Computed values

[HSE06] MAX-phase Cr2AlC: volume = 11.7 Å³/atom
[AM05] IrAs3 in Im-3: volume = 19.0 Å³/atom; vs experimental value: volume = 18.97 Å³/atom (diffraction)
[SCAN] pyrite-type PtSb2 in #205: volume = 22.5 Å³/atom; vs experimental value: volume = 22.28 Å³/atom (diffraction)
[HSE06] brownmillerite Ca2Fe2O5: volume = 12.4 Å³/atom; vs experimental value: volume = 12.40 Å³/atom (diffraction)
[revPBE] α-SrSiO3 in C2/c: volume = 15.8 Å³/atom; vs experimental value: volume = 14.92 Å³/atom (293 K, diffraction)
[revPBE] SeCl4 in C2/c (remark: it relaxed far from the starting structure): volume = 50.6 Å³/atom; vs experimental value: volume = 27.18 Å³/atom (diffraction)
[HSE06+D3] euclase (BeAlSiO4(OH)): volume = 8.5 Å³/atom; vs experimental value: volume = 8.67 Å³/atom (diffraction)
[r2SCAN] Cu3Mg(OH)6Cl2 in P-3m1: volume = 10.8 Å³/atom; vs experimental value: volume = 10.88 Å³/atom (293 K, diffraction)
[LDA] SrBi2O6 in #162: volume = 15.4 Å³/atom; vs experimental value: volume = 15.77 Å³/atom (diffraction)
[r²SCAN+D4] LaAuSb2 in #129: volume = 26.2 Å³/atom; vs experimental value: volume = 25.66 Å³/atom (diffraction)
[r²SCAN+D3] ZnB12O14(OH)10 in #14: volume = 8.7 Å³/atom; vs experimental value: volume = 8.94 Å³/atom (296 K, diffraction)
[PBEsol] beta-K3AlF6 in #87: volume = 15.2 Å³/atom
[MS2] Y2Mo4O15 in #14: volume = 16.0 Å³/atom; vs experimental value: volume = 15.79 Å³/atom (293 K, diffraction)
[PBEsol] anatase (TiO2): volume = 11.3 Å³/atom; vs experimental value: volume = 11.35 Å³/atom (298 K, diffraction)
[AM05] Ba4B11O20F in Cmc21: volume = 12.3 Å³/atom; vs experimental value: volume = 12.04 Å³/atom (296 K, diffraction)
[vdW-DF-cx] AlB2-type ScB2 in P6/mmm: volume = 9.9 Å³/atom; vs experimental value: volume = 10.08 Å³/atom (diffraction)